Computed values

Task: estimate the PBEsol+SOC result for Rh substituting for Ta in Ba2BiTaO6 [R-3] (1 in 4).
Answer: calculated largest gap near E_F 0.984 eV and calculated occupied-unoccupied gap 0.000 eV
As measured, Ba2BiTaO6 (R-3) has a band gap of 3.2 eV (film, 40 nm, optical absorption).

Q: What does rSCAN give for C substituting for N (site 1 of 2) in HfNb4MoN6 [R3] (16.7% C)?
A: The near-Fermi-level density of states (DOS, window half-width ≈ 0.4 eV) is 0.278 states/eV per atom.